NaTl-type GaLi / PBEsol (remark: doubtful) / density of states N(E) averaged over approximately EF ± 0.2 eV: 0.127 states/eV per atom
Ag2Mo (Immm), with the lattice vectors of MoPt2 / MS2 / density of states N(E) averaged over approximately EF ± 0.2 eV: 0.880 states/eV per atom / avg. Fermi velocity vF: 3.375 10⁵ m/s / spin polarization near the Fermi level: 21.09 % / maximum atom-resolved spin moment: 0.639 Bohr magnetons
Cu2Si2Sr (I4/mmm) / PBEsol / density of states N(E) averaged over approximately EF ± 0.2 eV: 0.319 states/eV per atom / Voigt–Reuss–Hill shear modulus: 60.97 GPa / Young's modulus (Voigt–Reuss–Hill average): 150.5 GPa / stiffness matrix element C11: 183.2 GPa / stiffness matrix element C12: 31.67 GPa / stiffness matrix element C13: 63.47 GPa
AgLaPb2 (P4/nmm), with the lattice vectors of LaAgSb2 / r2SCAN / density of states N(E) averaged over approximately EF ± 0.2 eV: 0.510 states/eV per atom
AlRuTi2 (P4/mmm) / PBE / density of states N(E) averaged over approximately EF ± 0.2 eV: 1.026 states/eV per atom / avg. Fermi velocity vF: 2.140 10⁵ m/s
Zr2Ni (I4/mcm) / PBEsol / density of states N(E) averaged over approximately EF ± 0.2 eV: 1.028 states/eV per atom / unscreened plasma energy averaged over polarisation directions: 3.450 eV / free-carrier plasma energy in the ab plane: 3.554 eV / Drude plasma energy ħω_p along the c axis: 3.232 eV / product of resistivity and electron mean free path, averaged over directions: 11.71 10⁻¹⁶ Ω m² / resistivity–mean free path product in the basal plane: 11.29 10⁻¹⁶ Ω m²
RhV3 (Pm-3n) / LDA / density of states N(E) averaged over approximately EF ± 0.2 eV: 0.827 states/eV per atom
Mo3Ta (P4/mmm) / LAK (remark: doubtful) / density of states N(E) averaged over approximately EF ± 0.2 eV: 0.455 states/eV per atom
hexagonal B2Ti / r2SCAN / density of states N(E) averaged over approximately EF ± 0.2 eV: 0.129 states/eV per atom / Voigt–Reuss–Hill shear modulus: 268.1 GPa / Young's modulus (Voigt–Reuss–Hill average): 599.0 GPa / stiffness matrix element C11: 678.1 GPa / stiffness matrix element C12: 67.39 GPa / stiffness matrix element C13: 102.5 GPa; vs expt.: shear modulus = 249 GPa (ceramic), Young's modulus = 540 GPa (ceramic, density 4.5 g/cm3), C11 = 690 GPa (hexagonal, single crystal, 298 K), C12 = 49 GPa (by resonant ultrasound spectroscopy, on a single crystal), C13 = 95.25 GPa (single crystal, 300 K)
NbIr2Al (P4/mmm) / SCAN / density of states N(E) averaged over approximately EF ± 0.2 eV: 0.426 states/eV per atom / avg. Fermi velocity vF: 7.114 10⁵ m/s
TiNbMo2 (P2/m) / PBEsol / density of states N(E) averaged over approximately EF ± 0.2 eV: 1.142 states/eV per atom / avg. Fermi velocity vF: 3.919 10⁵ m/s / Voigt–Reuss–Hill shear modulus: 57.32 GPa / Young's modulus (Voigt–Reuss–Hill average): 157.5 GPa / unscreened plasma energy averaged over polarisation directions: 6.705 eV / product of resistivity and electron mean free path, averaged over directions: 5.889 10⁻¹⁶ Ω m²
B2 AlTi / PBE / density of states N(E) averaged over approximately EF ± 0.2 eV: 1.177 states/eV per atom / avg. Fermi velocity vF: 2.734 10⁵ m/s
BLaNNi (P4/nmm) / PBE / density of states N(E) averaged over approximately EF ± 0.2 eV: 0.452 states/eV per atom
hcp Mg (P6_3/mmc) / PBE+D3 / density of states N(E) averaged over approximately EF ± 0.2 eV: 0.420 states/eV per atom / unscreened plasma energy averaged over polarisation directions: 7.643 eV / free-carrier plasma energy in the ab plane: 7.449 eV / Drude plasma energy ħω_p along the c axis: 8.016 eV / product of resistivity and electron mean free path, averaged over directions: 9.896 10⁻¹⁶ Ω m² / resistivity–mean free path product in the basal plane: 10.29 10⁻¹⁶ Ω m²
rock-salt CTa / PBEsol / density of states N(E) averaged over approximately EF ± 0.2 eV: 0.313 states/eV per atom / avg. Fermi velocity vF: 9.604 10⁵ m/s / unscreened plasma energy averaged over polarisation directions: 8.305 eV / product of resistivity and electron mean free path, averaged over directions: 6.938 10⁻¹⁶ Ω m²; vs expt.: plasma energy = 7.9 eV (fit to optical phase data)
BV2 (P-3m1) / LDA / density of states N(E) averaged over approximately EF ± 0.2 eV: 0.724 states/eV per atom / avg. Fermi velocity vF: 3.223 10⁵ m/s
LaH3 (Fm-3m) / LDA / density of states N(E) averaged over approximately EF ± 0.2 eV: 0.088 states/eV per atom
SrZn5 (P6/mmm) / LAK / density of states N(E) averaged over approximately EF ± 0.2 eV: 0.358 states/eV per atom
Mo3N4Nb (P-6m2) / r2SCAN / density of states N(E) averaged over approximately EF ± 0.2 eV: 0.331 states/eV per atom
CaNi2P2 (I4/mmm), with the lattice vectors of CaNi2Si2 / PW91 / density of states N(E) averaged over approximately EF ± 0.2 eV: 0.482 states/eV per atom
δ-HfN / r2SCAN / density of states N(E) averaged over approximately EF ± 0.2 eV: 0.298 states/eV per atom / avg. Fermi velocity vF: 11.16 10⁵ m/s / unscreened plasma energy averaged over polarisation directions: 9.350 eV / product of resistivity and electron mean free path, averaged over directions: 6.581 10⁻¹⁶ Ω m²; vs expt.: HfN (Fm-3m): plasma energy = 8.01 eV (film, 295 K, Drude-Lorentz fit to published optical spectra)
CaTl3 (Pm-3m) / LDA / density of states N(E) averaged over approximately EF ± 0.2 eV: 0.515 states/eV per atom / avg. Fermi velocity vF: 9.240 10⁵ m/s
CHf2N (P4/mmm) / LDA (VWN) / density of states N(E) averaged over approximately EF ± 0.2 eV: 0.222 states/eV per atom / avg. Fermi velocity vF: 8.947 10⁵ m/s
CNTaTi (P4/mmm) / LDA / density of states N(E) averaged over approximately EF ± 0.2 eV: 0.350 states/eV per atom / avg. Fermi velocity vF: 7.796 10⁵ m/s / Voigt–Reuss–Hill shear modulus: 226.2 GPa / Young's modulus (Voigt–Reuss–Hill average): 555.0 GPa / stiffness matrix element C11: 624.0 GPa / stiffness matrix element C12: 251.4 GPa
CsCl-type CuPd, (001) plane strained biaxially by -1.2% / PBE (remark: doubtful) / density of states N(E) averaged over approximately EF ± 0.2 eV: 0.683 states/eV per atom
MoTaW (I4mm) / revPBE / density of states N(E) averaged over approximately EF ± 0.2 eV: 0.377 states/eV per atom / avg. Fermi velocity vF: 8.221 10⁵ m/s
face-centered cubic Pd / PBE / density of states N(E) averaged over approximately EF ± 0.2 eV: 2.247 states/eV per atom / avg. Fermi velocity vF: 2.768 10⁵ m/s / Voigt–Reuss–Hill shear modulus: 45.64 GPa / Young's modulus (Voigt–Reuss–Hill average): 125.6 GPa / stiffness matrix element C11: 202.7 GPa / stiffness matrix element C12: 150.9 GPa; vs expt.: shear modulus = 43 GPa (polycrystal, coarse-grained, fully dense), Young's modulus = 115 GPa (fcc, 293 K, static), C11 = 227 GPa (single crystal), C12 = 176 GPa (cubic, single crystal)
rock-salt LaS / PBEsol / density of states N(E) averaged over approximately EF ± 0.2 eV: 0.550 states/eV per atom / avg. Fermi velocity vF: 7.179 10⁵ m/s / unscreened plasma energy averaged over polarisation directions: 5.877 eV / product of resistivity and electron mean free path, averaged over directions: 10.93 10⁻¹⁶ Ω m²
B2TiV (P4/mmm) / r2SCAN / density of states N(E) averaged over approximately EF ± 0.2 eV: 0.358 states/eV per atom / avg. Fermi velocity vF: 6.380 10⁵ m/s
CoPtNiAl3 (P4mm) / LDA / density of states N(E) averaged over approximately EF ± 0.2 eV: 0.498 states/eV per atom
CGeTi2 MAX phase, P = 6 GPa / LDA (remark: doubtful) / density of states N(E) averaged over approximately EF ± 0.2 eV: 0.367 states/eV per atom
AuLi2Sn (F-43m) / LDA / density of states N(E) averaged over approximately EF ± 0.2 eV: 0.241 states/eV per atom / avg. Fermi velocity vF: 10.86 10⁵ m/s